Calculated properties

- CoFeB in Ima2: DFT-PBEsol lattice parameter a 4.148 Å, lattice constant b 4.976 Å, c 4.968 Å, density ρ 8.136 g/cm3, mean nearest-neighbor separation 2.104 Å
- ordered W<sub>0.5</sub>Mo<sub>0.5</sub>S<sub>2</sub> in P-6m2, +3% biaxial strain in the (0001) plane: PBE+D3(BJ) lattice parameter a 3.245 Å, c 11.98 Å, density ρ 6.201 g/cm3, mean nearest-neighbor separation 2.425 Å, minimum first-shell distance around Mo 2.422 Å, maximum first-shell Mo–neighbour separation r<sub>max</sub> 2.422 Å
- NiPtFe<sub>6</sub> in P4/mmm, -2.25% biaxial strain in the (110) plane: DFT-PBEsol lattice parameter a 3.928 Å, c 6.045 Å, density ρ 10.50 g/cm3, mean nearest-neighbor separation 2.455 Å, minimum first-shell distance around Ni 2.432 Å, maximum first-shell Ni–neighbour separation r<sub>max</sub> 2.432 Å
- Zr<sub>2</sub>CN in P4/mmm: DFT-r2SCAN lattice parameter a 3.287 Å, c 13.98 Å, density ρ 6.873 g/cm3, mean nearest-neighbor separation 2.294 Å, minimum first-shell distance around N 2.289 Å, maximum first-shell N–neighbour separation r<sub>max</sub> 2.377 Å
- Zn<sub>2</sub>MgO<sub>3</sub> in R3: DFT-PBEsol lattice parameter a 5.633 Å, c 15.53 Å, density ρ 4.740 g/cm3, mean nearest-neighbor separation 1.971 Å, minimum first-shell distance around Mg 1.964 Å, maximum first-shell Mg–neighbour separation r<sub>max</sub> 1.984 Å
- NbNaO<sub>2</sub> in P6<sub>3</sub>/mmc: DFT-PBE lattice parameter a 2.977 Å, c 11.65 Å, density ρ 5.493 g/cm3, mean nearest-neighbor separation 2.207 Å; vs measured: a = 2.955, c = 11.647 Å (diffraction)
- ordered SnGe<sub>1.5</sub>Si<sub>0.5</sub>N<sub>4</sub> in Pm, +2% biaxial strain in the (001) plane: DFT-PBE lattice parameter a 8.378 Å, lattice constant b 3.253 Å, c 8.242 Å, density ρ 5.056 g/cm3, mean nearest-neighbor separation 1.859 Å, minimum first-shell distance around Sn 1.999 Å
- Cu<sub>6</sub>SeS<sub>5</sub> in P3m1, at 3 GPa: DFT-PBE lattice parameter a 3.789 Å, c 16.50 Å, density ρ 5.022 g/cm3, mean nearest-neighbor separation 2.221 Å, minimum first-shell distance around Cu 2.190 Å, maximum first-shell Cu–neighbour separation r<sub>max</sub> 2.363 Å
- ordered MoS<sub>1.75</sub>Se<sub>0.25</sub> in Cm: r2SCAN+D3(BJ) lattice parameter a 25.46 Å, lattice constant b 3.185 Å, c 5.514 Å, density ρ 5.228 g/cm3, mean nearest-neighbor separation 2.409 Å, conventional unit-cell parameter β 102.5 deg
- D03 NiFe<sub>3</sub>: DFT-PBEsol lattice parameter a 5.620 Å, density ρ 8.463 g/cm3, mean nearest-neighbor separation 2.434 Å, minimum first-shell distance around Ni 2.434 Å, maximum first-shell Ni–neighbour separation r<sub>max</sub> 2.434 Å
- anosovite-type tantalum(V) nitride: DFT-PBE lattice parameter a 3.906 Å, lattice constant b 10.31 Å, c 10.35 Å, density ρ 9.769 g/cm3, mean nearest-neighbor separation 2.008 Å, minimum first-shell distance around N 1.961 Å; vs measured: a = 3.893, b = 10.264, c = 10.264 Å (diffraction, on the paper's own axes), density = 9.85 g/cm³
- monoclinic zinc tungstate, +1% biaxial strain in the (100) plane: DFT-PBE lattice parameter a 4.696 Å, lattice constant b 5.877 Å, c 5.028 Å, density ρ 7.498 g/cm3, mean nearest-neighbor separation 1.896 Å, minimum first-shell distance around W 1.814 Å; vs measured: ZnWO4 (wolframite, P2/c): a = 4.68, b = 5.712, c = 4.933 Å (powder x-ray diffraction, on the paper's own axes); unstrained ZnWO4 (P2/c): density = 7.87 g/cm³
- Ge<sub>3</sub>Sc<sub>2</sub>Se<sub>3</sub>Te<sub>3</sub> in C2/m, at 1.5 GPa: DFT-PBE lattice parameter a 12.65 Å, lattice constant b 5.734 Å, c 8.067 Å, density ρ 5.492 g/cm3, mean nearest-neighbor separation 2.771 Å, minimum first-shell distance around Te 2.838 Å
- TbEu2Co3Pb in Cmcm: PBE+U lattice parameter a 4.298 Å, lattice constant b 11.17 Å, c 13.55 Å
- TaVO5 in P21/m, -1.2% biaxial strain in the (001) plane: DFT-PBEsol lattice parameter a 3.866 Å, lattice constant b 3.679 Å, c 12.50 Å, density ρ 5.825 g/cm3, mean nearest-neighbor separation 1.805 Å, minimum first-shell distance around V 1.592 Å
- wurtzite GaP in P63mc: DFT-PBE lattice parameter a 3.883 Å, c 6.398 Å, density ρ 4.003 g/cm3, mean nearest-neighbor separation 2.382 Å, minimum first-shell distance around Ga 2.382 Å, maximum first-shell Ga–neighbour separation r<sub>max</sub> 2.393 Å; vs measured: GaP (P63mc): a = 3.842, c = 6.335 Å (nanostructure, synchrotron X-ray diffraction); GaP (cubic, F-43m): density = 4.1 g/cm³ (293 K)
- Sn<sub>3</sub>NbSe<sub>8</sub> in Cmmm, at 1 GPa: DFT-PBEsol lattice parameter a 9.584 Å, lattice constant b 13.34 Å, c 4.624 Å, density ρ 6.070 g/cm3, mean nearest-neighbor separation 2.680 Å
- ordered Ga<sub>0.8</sub>Al<sub>0.2</sub>P in Cm, +2% biaxial strain in the (001) plane: DFT-PBE lattice parameter a 13.17 Å, lattice constant b 3.972 Å, c 9.529 Å, density ρ 3.575 g/cm3, mean nearest-neighbor separation 2.394 Å, minimum first-shell distance around Ga 2.393 Å
- CsRbPdHgI6 in I-4m2: DFT-PBE lattice parameter a 8.640 Å, c 11.96 Å, density ρ 4.785 g/cm3, mean nearest-neighbor separation 2.996 Å
- Zr<sub>2</sub>Au<sub>2</sub>Rb<sub>2</sub>PN<sub>3</sub> in Fmm2: DFT-PBEsol lattice parameter a 7.064 Å, lattice constant b 8.630 Å, c 16.37 Å, density ρ 5.460 g/cm3, mean nearest-neighbor separation 2.223 Å
- rhombohedral bismuth in R-3m: DFT-PBE lattice parameter a 4.583 Å, c 12.16 Å, density ρ 9.414 g/cm3, mean nearest-neighbor separation 3.108 Å, minimum first-shell distance around Bi 3.108 Å, maximum first-shell Bi–neighbour separation r<sub>max</sub> 3.108 Å; vs measured: a = 4.537, c = 11.838 Å (trigonal, hexagonal axes), density = 9.8 g/cm³ (native bismuth)
- WMoSe2Te2 in P3m1, -1.6% uniaxial strain along [1-100]: PBE+D3(BJ) lattice parameter a 3.349 Å, c 13.29 Å, density ρ 8.829 g/cm3, mean nearest-neighbor separation 2.588 Å, minimum first-shell distance around Te 2.698 Å, maximum first-shell Te–neighbour separation r<sub>max</sub> 2.716 Å
- 1T-TaSe2 in P-3m1: PBE+D3(BJ) lattice parameter a 3.438 Å, c 6.140 Å, density ρ 8.953 g/cm3, mean nearest-neighbor separation 2.595 Å, minimum first-shell distance around Se 2.595 Å, maximum first-shell Se–neighbour separation r<sub>max</sub> 2.595 Å; vs measured: a = 3.477, c = 6.272 Å (1T), density = 8.569 g/cm³ (1T)
- rhombohedral AlBiO<sub>3</sub>, -1% biaxial strain in the (0001) plane: DFT-PBEsol lattice parameter a 5.321 Å, c 13.36 Å, density ρ 8.638 g/cm3, mean nearest-neighbor separation 1.967 Å, minimum first-shell distance around Al 1.876 Å, maximum first-shell Al–neighbour separation r<sub>max</sub> 1.958 Å; vs measured: unstrained AlBiO3 (R3c): a = 5.375, c = 13.391 Å (powder); unstrained AlBiO3 (perovskite, R3c): density = 8.201 g/cm³ (from unit-cell volume)
- AlBN<sub>2</sub> in Cm: DFT-PBEsol lattice parameter a 5.648 Å, lattice constant b 2.714 Å, c 4.829 Å, density ρ 3.039 g/cm3, mean nearest-neighbor separation 1.587 Å, conventional unit-cell parameter β 103.7 deg
- ordered WSe<sub>1.5</sub>S<sub>0.5</sub>, two-dimensional (2D) nanosheet: DFT-PBEsol lattice parameter a 3.238 Å, lattice constant b 5.604 Å, mean nearest-neighbor separation 2.460 Å, distance between the outermost atomic planes 3.398 Å
- ZrSi<sub>2</sub>O<sub>6</sub> in C222: DFT-PBEsol lattice parameter a 5.188 Å, lattice constant b 9.919 Å, c 6.011 Å, density ρ 2.613 g/cm3, mean nearest-neighbor separation 1.660 Å, minimum first-shell distance around Zr 1.948 Å
- tantalum pentoxide in Pmmn: DFT-PBE lattice parameter a 3.870 Å, lattice constant b 13.13 Å, c 3.905 Å, density ρ 7.399 g/cm3, mean nearest-neighbor separation 1.923 Å, minimum first-shell distance around Ta 1.885 Å; vs measured: Ta2O5 (rhombic): density = 8.2 g/cm³
- MgPb3O4 in I4mm: rev-vdW-DF2 lattice parameter a 5.693 Å, density ρ 7.565 g/cm3, mean nearest-neighbor separation 2.135 Å, minimum first-shell distance around Pb 2.340 Å, maximum first-shell Pb–neighbour separation r<sub>max</sub> 2.347 Å
- WHfO<sub>4</sub> in Pc: DFT-PBE lattice parameter a 5.207 Å, lattice constant b 4.927 Å, c 5.533 Å, density ρ 10.09 g/cm3, mean nearest-neighbor separation 1.992 Å, conventional unit-cell parameter β 98.75 deg
- RhRu in C2/m, +1.6% biaxial strain in the (100) plane: DFT-PBE lattice parameter a 8.898 Å, lattice constant b 2.735 Å, c 4.758 Å, density ρ 11.89 g/cm3, mean nearest-neighbor separation 2.683 Å, minimum first-shell distance around Ru 2.675 Å
- Hf<sub>4</sub>Mn<sub>4</sub>Ge<sub>7</sub> in I4/mmm: DFT-PBE lattice parameter a 13.42 Å, c 5.218 Å